Computed values

Crystal & Space group & System & Method & Remark & Highest Γ-point phonon frequency [1/cm] & experiment \\
\hline
Pb$_{3}$Se$_{2}$Te & #164 & +0.75% equibiaxial strain in (0001) & PW91 & without LO-TO splitting & 136 & - \\
ordered NaTa$_{0.5}$Nb$_{0.5}$N$_{2}$ & #12 & - & PET-OMat-S (machine-learned potential) & without LO-TO splitting & 665 & - \\
sodium hexafluoroindate & #225 & pressure: 20 GPa & LDA & without LO-TO splitting & 783 & - \\
antiperovskite Ca3SnO & Pm-3m & - & PBEsol & without LO-TO splitting & 301 & - \\
Mg$_{3}$SeTe$_{2}$ & #44 & +2.25% biaxial strain parallel to (010), zero out-of-plane strain & LDA & without LO-TO splitting & 274 & - \\
zincblende cadmium selenide & #216 & - & r2SCAN & without LO-TO splitting & 163 & zone-centre TO phonon 169 cm⁻¹ (zincblende, 300 K) \\
CuAlNBr & R3m & - & PET-OMat-S (machine-learned potential) & without LO-TO splitting & 765 & - \\
1T-PtSe2 & P-3m1 & - & PBE+D3(BJ) & without LO-TO splitting & 216 & - \\
Pb2GeSiO8 & Pm & - & MACE-MPA-0 (machine-learned potential) & without LO-TO splitting & 731 & - \\
TiNiSi & #216 & -2.4% equibiaxial strain in (110) & PET-MAD-S 1.6 (machine-learned potential) & without LO-TO splitting & 394 & - \\
BAlAsSb & #156 & - & SevenNet-l3i5 (machine-learned potential) & without LO-TO splitting & 580 & - \\
Mg$_{2}$PbSbBr$_{3}$ & #123 & - & PBE & without LO-TO splitting & 226 & - \\
cesium fluoride & #221 & at the lattice parameters of TlF & MACE-MPA-0 (machine-learned potential) & without LO-TO splitting & 156 & CsF (Fm-3m): highest zone-centre phonon 127 cm⁻¹ (film, far-infrared transmission) \\
hexagonal close-packed magnesium metal & - & -2.4% equibiaxial strain in (11$\bar{2}$0) & PBE & without LO-TO splitting & 262 & unstrained Mg (hcp, P63/mmc): highest zone-centre phonon 7.23 THz (290 K, Γ3+ mode, from force-constant fit to measured phonon data) \\
Na4PtO4 & I4/m & - & SevenNet-0 (machine-learned potential) & without LO-TO splitting & 566 & - \\
NiO & P42/mmc & -2% uniaxial strain along [100] & PBEsol & without LO-TO splitting & 671 & unstrained NiO (R-3m): highest zone-centre phonon 398.6 cm⁻¹ (295 K, infrared reflectivity) \\
tungsten disulphide & #194 & uniaxial strain ε = +1% along [11$\bar{2}$0] & GFN1-xTB (tight binding) & without LO-TO splitting & 447 & WS2 (P63/mmc): highest zone-centre phonon 438 cm⁻¹ (at 300 K, by infrared reflectance, on a pressed pellet) \\
B2 CoAl & Pm-3m & +3% uniaxial strain along [111] & PBE & without LO-TO splitting & 339 & - \\
ordered Zr$_{0.5}$Ti$_{0.5}$CoSb & #115 & - & PBEsol & without LO-TO splitting & 267 & - \\
zincblende boron phosphide & - & - & PBE+D3(BJ) & without LO-TO splitting & 830 & highest zone-centre phonon 794 cm⁻¹ (zinc blende, 300 K, Raman scattering) \\
HfPt$_{2}$S$_{6}$ & #12 & at the lattice parameters of HfPt$_{2}$Se$_{6}$ & PBE+D3(BJ) & without LO-TO splitting & 331 & - \\
hexagonal zinc(II) sulfide & - & +2% biaxial strain parallel to (0001), zero out-of-plane strain & Stillinger-Weber (force field) & without LO-TO splitting & 457 & unstrained ZnS (F-43m): highest zone-centre phonon 278 cm⁻¹ (at 16 K, by Raman scattering) \\
Ga2AlAs3 & Imm2 & - & revPBE & without LO-TO splitting & 342 & - \\
GeSi$_{13}$ & #8 & - & Tersoff (force field) & without LO-TO splitting & 533 & - \\